First-principles data

Calculations on C14H20Cl4N2O4U [P-1] with HSE06 hybrid DFT yield a calculated smallest valence-to-conduction band separation at the same k-point of 4.02 eV, a calculated electronic band gap E_g with SOC included of 3.75 eV and a calculated minimum direct band gap with spin-orbit coupling of 3.75 eV.
With HSE06 hybrid DFT, we obtain for Na3Li3Ti2F12 [P-1] a calculated smallest valence-to-conduction band separation at the same k-point of 3.34 eV.
With HSE06 hybrid DFT, we obtain for monoclinic BiIrCl6 [C2] a calculated smallest valence-to-conduction band separation at the same k-point of 3.09 eV, a calculated electronic band gap E_g with SOC included of 2.38 eV and a calculated minimum direct band gap with spin-orbit coupling of 2.44 eV.
Calculations on NaTl2CaBr5 [Cmc21] with r2SCAN+rVV10 yield a calculated smallest valence-to-conduction band separation at the same k-point of 3.62 eV and a calculated electronic band gap E_g with SOC included of 2.93 eV.
With HSE06 hybrid DFT, we obtain for AcIBrF [R3m] a calculated smallest valence-to-conduction band separation at the same k-point of 4.58 eV, a calculated electronic band gap E_g with SOC included of 4.18 eV and a calculated minimum direct band gap with spin-orbit coupling of 4.22 eV.
Calculations on triclinic Tl2Mn2Br7 [P-1] with HSE06 hybrid DFT yield a calculated smallest valence-to-conduction band separation at the same k-point of 0.86 eV and a calculated electronic band gap E_g with SOC included of 0.46 eV.
With r2SCAN+rVV10, we obtain for cubic MnAl2Te4 [Fd-3m] a calculated smallest valence-to-conduction band separation at the same k-point of 0.78 eV and a calculated electronic band gap E_g with SOC included of 0.44 eV.
Calculations on rhombohedral PbBi2Te2Se2 [R-3m] with HSE06 hybrid DFT yield a calculated smallest valence-to-conduction band separation at the same k-point of 0.73 eV, a calculated electronic band gap E_g with SOC included of 0.13 eV and a calculated minimum direct band gap with spin-orbit coupling of 0.13 eV.
Calculations on monoclinic NaGa(SeO4)2 [C2/m] with HSE06 hybrid DFT yield a calculated smallest valence-to-conduction band separation at the same k-point of 4.99 eV and a calculated electronic band gap E_g with SOC included of 4.77 eV.
Calculations on Sm3SbO3 [C2/m] with HSE06 hybrid DFT (remark: 4f levels left out) yield a calculated smallest valence-to-conduction band separation at the same k-point of 1.46 eV, a calculated electronic band gap E_g with SOC included of 1.02 eV and a calculated minimum direct band gap with spin-orbit coupling of 1.45 eV.
With HSE06 hybrid DFT, we obtain for LiCuF4 [P21/c] a calculated smallest valence-to-conduction band separation at the same k-point of 3.46 eV and a calculated electronic band gap E_g with SOC included of 3.28 eV.
Calculations on monoclinic Cs2K2RuO4 [C2/m] with HSE06 hybrid DFT yield a calculated smallest valence-to-conduction band separation at the same k-point of 2.06 eV.
Calculations on orthorhombic Rb2LiAlBi2 [Ibam] with HSE06 hybrid DFT yield a calculated smallest valence-to-conduction band separation at the same k-point of 1.18 eV, a calculated electronic band gap E_g with SOC included of 0.54 eV and a calculated minimum direct band gap with spin-orbit coupling of 0.58 eV.
With HSE06 hybrid DFT, we obtain for triclinic Li3MnAl2O6 [P-1] a calculated smallest valence-to-conduction band separation at the same k-point of 3.68 eV.
Calculations on PbV2O6 [C2/m] with HSE06 hybrid DFT yield a calculated smallest valence-to-conduction band separation at the same k-point of 3.39 eV, a calculated electronic band gap E_g with SOC included of 3.31 eV and a calculated minimum direct band gap with spin-orbit coupling of 3.33 eV. In experiments on PbV2O6 (Pnma), the band gap is 2.6 eV.
With HSE06 hybrid DFT, we obtain for GeV2I6 [C2/m] a calculated smallest valence-to-conduction band separation at the same k-point of 2.74 eV and a calculated electronic band gap E_g with SOC included of 2.63 eV.